Computed values

Crystal	Symmetry	Case	Theory	Total magnetic moment per atom [μ_B/atom]	measured
L12 Fe3Ni	-	+1% axial strain along [001] at fixed cross-section	WC	1.47	-
Ru3Ir2Co	P-3m1	ε_[0001] = -1.5%, uniaxial	DFT (PBEsol)	0.19	-
Sr2Mn2O5	P4/mmm	(100)-layered antiferromagnetic order	DFT-LDA	0.01	-
MnFeBr4	-	two-dimensional crystal, ΔL/L0 = +4% along the in-plane direction orthogonal to a shortest lattice vector, other dimensions clamped	DFT (PBE)	1.50	-
Co3NiCu3Zn	P-6m2	under 8 GPa	DFT (PBEsol)	0.61	-
cubic PbVO3	-	spin-polarized, FM	HSE03	0.20	-
FeCo3GeSi3	R3	-	DFT (PBEsol)	0.11	-
Fe3Co2Mn	P-3m1	+2% isotropic strain within the (10-10) plane	DFT (PBEsol)	2.16	-
VSnS4	P2/m	+3% isotropic strain within the (100) plane	PBE+D3(BJ)	0.14	-
MnV2O6	C2/m	-	DFT-LDA	0.56	-
SrCaHfIrO6	I-4	-	PW91	0.09	-
post-perovskite CaIrO3	-	-	DFT (PBE)	0.13	saturation moment per atom = 0.008 μB (polycrystal, 5 K, SQUID magnetometry)
SnBiVO5	P-1	-	r2SCAN meta-GGA	0.00	-
Sr3CuVO6	R-3c	-	r2SCAN meta-GGA	0.00	-
Zr2NiCo3	R-3m	-	DFT (PBEsol)	0.17	-
MoVS4	P-6m2	under 1.5 GPa	DFT-LDA	0.00	-